DFT results

## ordered Ta0.5Nb0.5C [P-6m2, #187]
AM05 results
near-Fermi-level density of states (DOS, window half-width ≈ 0.4 eV): 0.756 states/eV per atom

## ordered HgTe0.5Se0.5 [P3m1, #156], 1 + 1 superlattice
PBE0 results
remark: doubtful: the k-mesh, or the interpolation on it, may be too coarse
theoretical band gap: 0.6 eV

## TaWMo4 [Cmmm, #65], 1 + 1 superlattice
r2SCAN meta-GGA results
mass density: 12.93 g/cm3
avg. NN distance rNN: 2.721 Å
cell parameter a: 3.175 Å
length of lattice vector b: 4.514 Å
lattice parameter c: 13.42 Å
mean nearest-neighbour (NN) distance of tungsten for a coordination number of 8: 2.743 Å

## face-centered cubic Pt
PET-MAD-S 1.6 (machine-learned potential) results
atomic volume: 15 Å³/atom
lab value: volume 15.08 Å³/atom (diffraction)

## EuIn2Ge2 [P4mm, #99]
PET-OMat-S (machine-learned potential) results
Voigt–Reuss–Hill shear modulus: 16.82 GPa
aggregate Young's modulus Y (VRH): 43.53 GPa
C11: 63.71 GPa
C12: 19.57 GPa
C13: 22.51 GPa
C33: 59.77 GPa

## M'-YTaO4 [P2/c]
SCAN results
hole effective mass (harmonic mean over directions): 1.855 m_e

## Mn2Cd2AsPI2 [P3m1, #156], 2 + 2 superlattice
DFT (PBE) results
ΔEf: -0.1 eV per atom

## GaS, nanosheet
optB88-vdW results
remark: doubtful: it includes the strain energy of another functional's geometry
ΔEf: -0.7 eV per atom

## HCdOBr [P63mc, #186]
DFT-LDA results
remark: doubtful: it includes the strain energy of another functional's geometry
ΔEf: -1.2 eV per atom

## Sc4AlInN6 [Pmmm, #47], 1 + 1 superlattice
WC results
remark: doubtful: it includes the strain energy of another functional's geometry
ΔEf: -1.5 eV per atom

## CoBr2, sheet, two layers, parallel, Br over Br
vdW-DF2 results
magnetic moment per atom: 1.0 μB/atom

## SnSiCS, sheet, two layers, parallel, Sn over Sn
PBE+D3(BJ) results
remark: doubtful
ionization energy: 3.6 eV